Crystal & Space group & System & Method & Remark & Result & experimental value \\
\hline
Sn$_2$PbSi$_5$ & Cmm2 & - & GFN1-xTB (tight binding) & - & bulk modulus 69 GPa & - \\
TiAl & P-6m2 & +1.6% biaxial strain in the (11-20) plane, other dimensions held & r²SCAN & - & lowest zone-center optical phonon frequency (negative if imaginary) 172.4 cm⁻¹ & - \\
Hf3Zr4N7 & Immm & - & GGA-PBE & - & ΔH$_f$ -1.8 eV/atom & - \\
ScSb$_3$Se$_2$Te$_4$ & Pm & - & PET-OMat-S+D3(BJ) (machine-learned potential) & without LO-TO splitting & ω$_{max}$(Γ) 222 cm⁻¹ & - \\
Sn$_2$PtS$_6$ & P$\bar{3}$m1 & - & GGA-PBE & - & effective mass of electrons 0.41 mₑ & - \\
Zr$_4$Co$_2$Cd$_5$ & P2/m & - & GGA-PBE & - & lattice parameter a 7.545 Å; length of lattice vector b 3.292 Å; lattice parameter c 9.046 Å; β (conventional cell) 93.90 degrees & - \\
Fe$_3$Co$_2$Pt & P4/mmm & - & RPBE & doubtful: it includes the strain energy of another functional's geometry & ΔH$_f$ -0.1 eV/atom & - \\
Ti$_3$CN$_2$ & P$\bar{3}$m1 & - & GFN1-xTB (tight binding) & without LO-TO splitting & ω$_{max}$(Γ) 502 cm⁻¹ & - \\
CaH12O6Br2 & P321 & +0.5% uniaxial strain along [0001] & GGA-PBEsol & doubtful & hole effective mass (harmonic mean over directions) 1.300 mₑ & - \\
TiGe$_2$TaO$_6$ & Fm$\bar{3}$m & at p = 8 GPa & GGA-PBEsol & - & lattice parameter a 7.737 Å; crystal density 6.742 g/cc; average nearest-neighbor distance 2.083 Å; minimum distance from Ta to its nearest neighbors 1.953 Å; distance from Ta to its farthest first-shell neighbor 1.953 Å; relative volume change -3.618 % & - \\
PtMoS$_4$ & P2/m & at p = 1 GPa & rev-vdW-DF2 & - & distance from Mo to its farthest first-shell neighbor 2.431 Å; relative volume change -2.306 % & - \\
SnGeO$_2$ & I4mm & - & DFT-LDA & doubtful: it includes the strain energy of another functional's geometry & ΔH$_f$ -1.4 eV/atom & - \\
InAs & - & under biaxial strain of -1.6% in the (001) plane & GFN1-xTB (tight binding) & - & lowest zone-center optical phonon frequency (negative if imaginary) 230.8 cm⁻¹ & - \\
Ca$_2$ScNbO$_6$ & Pmm2 & - & GGA-PBE & - & ΔH$_f$ -3.0 eV/atom & - \\
MoReS$_2$Te$_2$ & Imm2 & under biaxial strain of +1% in the (001) plane & GGA-PBEsol & - & lattice parameter a 7.021 Å; length of lattice vector b 7.304 Å; lattice parameter c 10.05 Å; crystal density 7.751 g/cc; average nearest-neighbor distance 2.485 Å; minimum distance from Mo to its nearest neighbors 2.341 Å & - \\
GaAl$_2$BN$_4$ & P3m1 & at p = 9 GPa & GGA-PBEsol & - & volume 9 Å3/atom & - \\
W4Ag3 & Fmm2 & -4.5% uniaxial strain along [001] & r²SCAN & - & volume 16 Å3/atom & - \\
rock-salt CrN & - & - & PET-OMat-S (machine-learned potential) & not the ground state & bulk modulus 200 GPa & bulk modulus = 257 GPa (powder, 300 K, synchrotron X-ray diffraction in a large-volume press) \\
TiVO4 & P-421m & +1.5% biaxial strain in the (001) plane & PBE+U & - & magnetic moment 0.2 Bohr magnetons per atom & - \\
ScAgI$_4$ & P2/m & - & PET-OMat-S+D3(BJ) (machine-learned potential) & - & bulk modulus 18 GPa & - \\
Cs$_2$PdF$_6$ & Fm$\bar{3}$m & uniaxial strain ε = -2% along [111] & r²SCAN & - & lattice parameter a 8.965 Å; crystal density 4.485 g/cc; average nearest-neighbor distance 2.199 Å; minimum distance from Pd to its nearest neighbors 1.925 Å; distance from Pd to its farthest first-shell neighbor 1.925 Å; average lateral strain 0.661 % & unstrained Cs2PdF6 (cubic, Fm-3m): a = 9 Å (X-ray powder diffraction) \\
SnSi$_5$ & I$\bar{4}$m2 & - & GGA-PBE & - & elastic stiffness c13 49.37 GPa; elastic stiffness c33 128.6 GPa; elastic stiffness c44 60.41 GPa & - \\
Co$_6$TiSiGe$_5$ & P6mm & uniaxial strain ε = +0.75% along [0001] & GGA-PBE & - & magnetic moment 0.0 Bohr magnetons per atom & - \\
InGaPAs & P3m1 & under biaxial strain of +2% in the (0001) plane & GFN1-xTB (tight binding) & - & energy difference ΔE with respect to the unstrained lattice 7.208 meV atom⁻¹; mean in-plane stress (negative in compression) 2.286 GPa & - \\
bcc Ag & - & - & GFN1-xTB (tight binding) & - & volume 19 Å3/atom & Ag (Fm-3m): volume = 17.06 Å³/atom (diffraction) \\
Cd2SeSO8 & Pm & +2% biaxial strain in the (001) plane, other dimensions held & GGA-PBE & - & average nearest-neighbor distance 1.709 Å; minimum distance from O to its nearest neighbors 1.475 Å; distance from O to its farthest first-shell neighbor 1.696 Å & - \\
ZrTaC$_2$ & R$\bar{3}$m & - & vdW-DF-cx & doubtful: it includes the strain energy of another functional's geometry & ΔH$_f$ -0.9 eV/atom & - \\
AgCrHfS$_4$ & P2/m & uniaxial strain ε = -0.8% along [100] & HSE03 & - & magnetic moment 0.4 Bohr magnetons per atom & - \\
K$_2$TaNbO$_6$ & P4mm & - & revPBE & - & hole effective mass (harmonic mean over directions) 1.565 mₑ & - \\
Mg$_2$Cd$_2$HgS$_5$ & R3m & - & GGA-PBEsol & - & volume 24 Å3/atom & - \\
Sc$_3$InN$_4$ & P4/mmm & - & RPBE & - & bulk modulus 170 GPa & - \\
CsGaOS & Pmm2 & - & GGA-PBEsol & - & ΔH$_f$ -1.2 eV/atom & - \\